With DD-r2SCANH, we obtain for As2 Mg1 O6 [P3̄1m, trigonal] (ε_[112̄0] = -2.4%, uniaxial) a computed smallest direct gap of 7.481 eV.
With PBEsol, we obtain for alpha-silver gallate [R3̄m, rhombohedral] (ε_[112̄0] = +2%, uniaxial) a computed smallest direct gap of 1.807 eV. As measured, unstrained AgGaO2 (β, cristobalite structure, Pna21) has a band gap of 2.18 eV.
With r2SCAN, we obtain for TiTaMoAl [F-43m] (remark: doubtful: the average over energy may be far from the value at the Fermi level itself, and can even change the other way) a density of states within about 0.2 eV of the Fermi level of 0.281 states/eV per atom.
With r2SCAN+SOC, we obtain for ordered Sr₀.₅Ca₀.₅S [R3̄m, rhombohedral] a formation energy of -2.47 eV/atom.
Calculations on Pb4Sn2SeSTe4 [Cm] with HSE06 yield a computed band gap of 0.61 eV.
Calculations on Cu3 Si2 [C2/m, monoclinic] (in the unit cell of Cu₃Ga₂) with r2SCAN yield a computed band gap of 0.00 eV.
With LDA, we obtain for Ni3In [P63/mmc] (-2.4% uniaxial strain along [1-100], other dimensions held) a net magnetic moment of 0.12 μB/atom.
Calculations on ordered SnS₀.₂₅Te₀.₇₅ [R3̄m, rhombohedral] (ε_[112̄0] = +2%, uniaxial) with N12 yield a lowest optical phonon at the zone centre (negative if imaginary) of -72.64 cm⁻¹.
Calculations on Au1 Zn1 Zr2 [P4/mmm, tetragonal] with PBEsol yield an elastic constant C13 of 123.4 GPa, an elastic constant C33 of 165.6 GPa, an elastic constant C44 of 67.94 GPa, a Drude plasma energy (mean over directions) of 5.129 eV, a Drude plasma energy (in the basal plane) of 5.374 eV and a Drude plasma energy (along c) of 4.599 eV.
Calculations on ordered Sc₀.₂₅In₀.₅Al₀.₂₅N [R3̄m, rhombohedral] (at 8 gigapascals) with HSE06 yield a computed band gap of 3.02 eV.
With r2SCAN, we obtain for Cu1 Nb2 Ru1 [Fm3̄m, cubic] (remark: without LO-TO splitting) a highest zone-center phonon frequency of 168 cm-1.
With MACE-MPA-0 (machine-learned potential), we obtain for Au5 Ge1 Sb1 [P4/mmm, tetragonal] a formation energy of 0.04 eV/atom.
With MS1, we obtain for L10 NiFe [P4/mmm, tetragonal] ([001]–[100] shear strain: +2.4%) a net magnetic moment of 1.71 μB/atom. Measurements on unstrained NiFe (alloy, Fm-3m) find a saturation moment per atom of 1.64 μB (magnetic induction).
Calculations on ordered In₂As₀.₅P₀.₅Bi [I4̄, tetragonal] (biaxial ε∥ = -0.75%, (001) plane) with r2SCAN yield a lattice constant a of 6.344 Å, a lattice constant c of 12.74 Å, a density of 6.367 g/cm³, a mean distance to the nearest neighbour of 2.671 Å, a shortest distance from P to its first shell of neighbours of 2.583 Å and a longest distance from P to its first shell of neighbours of 2.583 Å.
With evGW0@PBEsol, we obtain for GaAl4As4Sb [I-4m2] a computed smallest direct gap of 1.611 eV.
Calculations on Mg2Cd2STe3 [Cm] (-3.6% biaxial strain in the (001) plane, other dimensions held) with HSE06 yield a computed band gap of 2.16 eV.
Calculations on Ni3 Pd1 Tl8 [Pm3̄m, cubic] with r2SCAN (remark: without LO-TO splitting) yield a highest zone-center phonon frequency of 140 cm-1.
Calculations on I1 Li4 N1 [R3̄m, rhombohedral] with PBEsol (remark: doubtful) yield a hole mass (harmonic mean over directions) of 0.882 m_e.
With r2SCAN, we obtain for Ba1 F1 Sc1 Se2 [P4/mmm, tetragonal] a volume of 23.9 Å³/atom.
With MACE-MPA-0 (machine-learned potential), we obtain for Ge1 P4 Si2 [Imma, orthorhombic] a shear modulus (Hill average) of 29.98 GPa, a Young's modulus (Hill average) of 81.83 GPa, a highest zone-centre vibration of the computed cell of 403.1 cm⁻¹, an energy of mixing from Ge3P4 and Si3P4 in the Fd-3m structure of 25.05 meV/atom, a Poisson's ratio (Hill average) of 0.365 and a longitudinal speed of sound in a polycrystal of 6.507 km/s.
Calculations on ScSbSe3 [P21/m] with r2SCAN (remark: doubtful) yield a long-wavelength refractive index (mean over directions) of 3.113.
With r2SCAN-L, we obtain for ZrN (zirconium(III) nitride) [P6̄2m, hexagonal] (+2.4% (0001) biaxial strain, out-of-plane dimension fixed) a density of states within about 0.2 eV of the Fermi level of 0.718 states/eV per atom, an energy relative to the unstrained cell of 21.79 meV/atom and a mean in-plane stress, positive in tension of 10.97 GPa.
With PET-OMat-S (machine-learned potential), we obtain for ordered NaIn₀.₅Ga₀.₅H₂ [Amm2, orthorhombic] (ε_[001] = +0.8%, uniaxial) a lowest optical phonon at the zone centre (negative if imaginary) of 46.46 cm⁻¹.
With PBEsol, we obtain for Ca4 Pd1 [Pm3̄m, cubic] a lowest optical phonon at the zone centre (negative if imaginary) of 57.25 cm⁻¹.
With HSE06, we obtain for Lu3 Mg1 Y2 [P4/mmm, tetragonal] an elastic constant C33 of 54.96 GPa, an elastic constant C44 of 37.09 GPa, a Poisson's ratio (Hill average) of 0.256, a longitudinal speed of sound in a polycrystal of 3.329 km/s, a transverse speed of sound in a polycrystal of 1.908 km/s and an elastic Debye temperature of 202.1 K.
Calculations on Na4Be4As3P [Imm2] with HSE06 yield a longitudinal speed of sound in a polycrystal of 5.844 km/s, a transverse speed of sound in a polycrystal of 3.590 km/s and an elastic Debye temperature of 447.4 K.
With HSE06, we obtain for ordered PbMnS₁.₅Te₀.₅ [Pm, monoclinic] a net magnetic moment of 0.00 μB/atom.
With SevenNet-l3i5 (machine-learned potential), we obtain for Ge1 Ru1 Ti1 [P6̄m2, hexagonal] a lowest optical phonon at the zone centre (negative if imaginary) of -51.22 cm⁻¹.
Calculations on hexagonal InFeO₃ (at 12 gigapascals) with WC (remark: not the ground state) yield a density of states within about 0.2 eV of the Fermi level of 0.687 states/eV per atom, a spin polarisation near the Fermi level of -74.31 % and a largest spin moment on one atom of 2.358 μB.
Calculations on Al1 Cu1 Ir1 Nb1 [F4̄3m, cubic] with LDA yield a bulk modulus of 226 GPa.
With HSE06+D3, we obtain for Br1 Mg1 O1 [C2/m, monoclinic] a mean distance from the Mg site to its 4 nearest neighbours of 2.215 Å.
With HSE06, we obtain for Pd3InSnBi [R3] a volume of 20.6 Å³/atom.